DFT results

## orthorhombic Al4 Ca2 Cu1 Pt3 (space group C222), Ga at the Al position (site 1 of 3), 1 in 12
SOGGA11 results
remark: doubtful: it includes the strain energy of another functional's geometry
substitution energy: 0.55 eV

## V (space group Im-3m), (10-10) surface, 11.1 Å film
PET-OMat-S (machine-learned potential) results
surface energy per unit area: 2.56 J m⁻²
experiment: V (bcc, Im-3m): mean surface energy 2.5 J/m²

## triclinic C4 Hf1 Nb5 (space group P-1), neutral interstitial Nb, 30-atom cell, from the pure elements
DFT-PBEsol results
remark: doubtful: it relaxed to a cell whose proportions differ from the given one's by over 8%
E_f: 4.94 eV

## tetragonal Ag8 Sn1 (space group I4/mmm), (001) slab, 8.1 Å film
r²SCAN+SOC results
remark: doubtful
DOS within ~0.2 eV of EF: 0.213 states/eV per atom

## Na2AcYSe4 (space group P2/m), neutral Se vacancy (next to 2 Ac, 3 Na and 1 Y), 32-atom cell
AK13 results
remark: doubtful: the run may have ended in a false, metastable or unconverged electronic or spin state
theoretical largest energy gap near the Fermi level: 2.252 eV
theoretical electronic gap between occupied and empty levels: 0.810 eV

## tetragonal B1 La1 Mn2 Si2 (space group P4/mmm), Ga at the Si position, 1 in 8
DFT-PBEsol results
DOS within ~0.4 eV of EF: 0.595 states/eV per atom
spin polarisation of the electronic states near the Fermi level: -17.74 %
total magnetization of the cell: 4.464 μ_B
largest single-site spin moment (m_max): 0.634 μ_B

## tetragonal Ga1 Hf1 Ti1 Zn1 (space group I-4m2), (100) slab, 8.2 Å film
DFT-HSE06 results
remark: doubtful: it includes the strain energy of another functional's geometry
surface energy per unit area: 1.80 J m⁻²

## Ag2TeS3 (space group Cc)
DFT-HSE06 results
theoretical largest energy gap near the Fermi level: 2.458 eV
theoretical electronic gap between occupied and empty levels: 2.458 eV

## cubic In3 N4 Y1 (space group Pm-3m), neutral In vacancy, 32-atom cell
DFT (LDA) results
DOS within ~0.4 eV of EF: 0.550 states/eV per atom

## tetragonal Ge1 Y1 Zr1 (space group P4/nmm), (100) slab, 4.1 Å film
HSE12s results
work function Φ: 3.12 eV

## CsScMnBr6 (space group P312)
DFT-PBEsol results
largest single-site spin moment (m_max): 4.462 μ_B

## Ti5MnRh4 (space group P4/mmm), (101) surface, 5.8 Å film
DFT-PBEsol results
average distance from each atom to its closest neighbor: 2.436 Å
z_max − z_min of the slab's atomic positions: 4.821 Å
min. internuclear distance: 2.256 Å

## orthorhombic Ru1 Ta6 W5 (space group Immm)
MACE-MPA-0 (machine-learned potential) results
V/N: 16.9 Å3/atom

## WB4 (space group P63/mmc), (10-10) surface, 5.1 Å film
DFT-r2SCAN results
work function Φ: 4.51 eV

## wurtz-stannite MgCu₂SiS₄, Cr at the Cu position, 1 in 8
DFT-HSE06 results
theoretical largest energy gap near the Fermi level: 2.067 eV
theoretical electronic gap between occupied and empty levels: 2.067 eV
total magnetization of the cell: 5 μ_B
largest single-site spin moment (m_max): 3.999 μ_B
experiment: undoped MgCu2SiS4 (Pmn21): band gap 3.2 eV (powder, UV/Vis/NIR diffuse reflectance)

## orthorhombic Al1 In2 Sb3 (space group Pmmn), (100) slab, 12.5 Å film
DFT-PBEsol results
work function Φ: 4.24 eV

## tetragonal Hf2 Mg1 Zr1 (space group P4mm), (110) slab, 10.9 Å film
DFT-HSE06 results
remark: doubtful: it includes the strain energy of another functional's geometry
surface energy per unit area: 1.62 J m⁻²

## Fr2NaFeCl6 (space group Fm-3m), (110) surface, 7.3 Å film
optPBE-vdW results
magnetic moment: 0.50 Bohr magnetons per atom

## tetragonal Ag1 Mg2 Y3 (space group P4/mmm), (110) slab, 5.2 Å film
BEEF-vdW results
remark: doubtful: it includes the strain energy of another functional's geometry
surface energy per unit area: 1.03 J m⁻²

## Mn2Fe3Ni3 (space group P4mm), neutral Mn vacancy (next to 4 Fe and 8 Ni), 32-atom cell, from the pure elements
DFT-PBEsol results
remark: doubtful
E_f: 2.18 eV

## tetragonal Ag2 Ca1 Sr2 (space group P4/mbm), La at the Sr position, 1 in 12
DFT-PBEsol results
a-axis lattice constant: 8.289 Å
c-axis lattice parameter: 4.518 Å
⟨d⟩ from the doped site to its 6 NNs: 3.249 Å
relative change in volume per atom: -0.647 %

## tetragonal Mg1 O8 Ti4 (space group I-4m2), neutral Mg antisite on the Ti site, 26-atom cell
PBEsol+DMFT results
remark: doubtful: the result may have an error that comes from the set-up or the analysis
largest paramagnetic-state d-shell local moment at long times: 0.060 μ_B
largest instantaneous d-shell magnetic moment: 1.134 μ_B

## CoI2O6 (space group P21)
DFT-HSE06 results
min. internuclear distance: 1.803 Å

## tetragonal Ag1 As5 Ba8 (space group I-4), neutral Ba vacancy (site 2 of 2), 28-atom cell
r²SCAN50 results
theoretical largest energy gap near the Fermi level: 3.060 eV
theoretical electronic gap between occupied and empty levels: 3.060 eV

## Ni4Zn (space group R-3m), (10-11) surface, 6.5 Å film
DFT-HSE06 results
remark: doubtful: the cells may be in different spin or electronic states, so their differences needn't come from the stated change
work function Φ: 4.21 eV

## monoclinic Al3 Ni2 Ru2 Ti1 (space group Cm), Sc at the Ti position, 1 in 4
rMS-RPBEl results
DOS within ~0.4 eV of EF: 0.419 states/eV per atom

## tetragonal Al4 Cu1 La2 Pd3 (space group P-4m2), neutral Cu antisite on the Pd site (5-fold site), 30-atom cell
DFT-HSE06 results
DOS within ~0.4 eV of EF: 0.582 states/eV per atom

## davemaoite (CaSiO₃) (space group Pm-3m), Sb at the Ca position, 1 in 8
DFT-r2SCAN results
a-axis lattice constant: 3.591 Å
relative change in volume per atom: 1.664 %

## tetragonal Cd1 Hg1 Te4 Zn2 (space group P-4m2)
DFT-PBEsol results
polycrystalline shear modulus in the Voigt-Reuss-Hill approximation: 18.17 GPa
VRH Young's modulus: 48.13 GPa
elastic modulus C11: 74.11 GPa
elastic modulus C12: 24.41 GPa

## tetragonal Au3 Pd4 Sc1 (space group I4/mmm), (100) slab, 10.2 Å film
DFT-PBEsol results
work function Φ: 4.85 eV

## hexagonal Fe3 Sn1 Ta2 (space group P6₃/mmc)
mTASK results
DOS within ~0.4 eV of EF: 0.856 states/eV per atom
spin polarisation of the electronic states near the Fermi level: 20.62 %
largest single-site spin moment (m_max): 2.707 μ_B

## tetragonal Cu2 Ni1 Si1 (space group I-4m2), (100) slab, 3.6 Å film
DFT-HSE06 results
work function Φ: 4.37 eV